First-principles data

## titanium(III) oxybromide (TiOBr) (Pmmn, no. 59)
PBE results
volume: 20.9 Å³/atom
measured: volume 18.77 Å³/atom (diffraction)

## OsNi₂Re₂W (Pmma, no. 51)
r2SCAN results
volume: 13.3 Å³/atom

## NiPd2Be2 (I4/mmm)
r2SCAN results
volume: 10.9 Å³/atom

## NiCo₂Y (R-3m, no. 166)
r2SCAN results
volume: 14.4 Å³/atom

## FeScSi (Pnma, no. 62)
PBEsol results
volume: 14.2 Å³/atom

## Ba2Zn2GaGe (Pmmn)
r2SCAN results
volume: 28.3 Å³/atom

## CrKTe₂ (R-3m, no. 166)
r2SCAN results
volume: 29.6 Å³/atom

## GaAlO3 (R-3)
r2SCAN results
volume: 9.1 Å³/atom